HSE06@PBE gives SrGeTeO₆ (P312, no. 149) a calculated band gap of 5.10 eV.
PBE gives CsRbHfF₆ (P3m1, no. 156) a calculated band gap of 7.10 eV.
r²SCAN predicts that ScCdGe (P6₃mc, no. 186) (keeping the ScAuGe lattice) has a calculated band gap of 0.00 eV.
HSE06@PBE predicts that Al₇Te₁₀ (R32, no. 155) (+1% (101̄0) biaxial strain) (remark: doubtful: the k-points may have missed a band edge, or a crossing of bands) has a calculated band gap of 2.19 eV.
HSE06@PBE predicts that Ga₂TeSe (R3m, no. 160) has a calculated band gap of 0.74 eV. Experimentally, GaTe0.5Se0.5 (alloy, monoclinic, C2/m) has a band gap of 1.8 eV (nanostructure, photoluminescence).
rev-vdW-DF2 predicts that Mo₂SeTe₃ (P6̄m2, no. 187) (+1% (0001) biaxial strain) has a calculated band gap of 0.29 eV.
HSE06@PBE gives silicon(IV) selenide (C2, no. 5) (-2% (001) biaxial strain) a calculated band gap of 2.28 eV. As measured, unstrained SiSe2 (phase not stated) has a band gap of 2.4 eV.
HSE06 gives BeZn₃Te₄ (P3m1, no. 156) (+1.8% shear deformation between [11̄00] and [0001]) a calculated band gap of 2.54 eV.
HSE06 predicts that hafnium germanate (P4̄m2, no. 115) has a calculated band gap of 2.73 eV.
HSE06 predicts that InAlN₂ (P3m1, no. 156) has a calculated band gap of 2.10 eV. In experiments on Al0.5In0.5N (alloy, wurtzite, P63mc), the optical gap is 2.56 eV (film, sputtered on sapphire, degenerate n-type 10^20-10^21 cm-3, Burstein-Moss shifted).
PBE gives AgAuSe (Cmcm) a calculated band gap of 0.00 eV.
PBE0 predicts that KNaFeF₄ (I4mm, no. 107) has a calculated band gap of 3.96 eV.
r2SCAN+D3(BJ) predicts that molybdenum(IV) telluride (P2₁/m, no. 11) (+0.5% [010] uniaxial strain) has a calculated band gap of 0.00 eV. Experimentally, MoTe2 (1T', P21/m) has an optical gap of 0.06 eV (monolayer, mechanically exfoliated, approximate, FTIR absorption).
r²SCAN predicts that Ir₂PtNiGe₄ (Pm, no. 6) has a calculated band gap of 0.00 eV.
HSE06@PBE predicts that rutile stannic oxide (-1.5% [001] uniaxial strain) has a calculated band gap of 2.46 eV. Experiment gives unstrained SnO2 (P42/mnm) a band gap of 3.6 eV (300 K, optical).
PBE0@PBE predicts that BaCaW2O8 (I-4) (at 15 GPa) has a calculated band gap of 6.60 eV.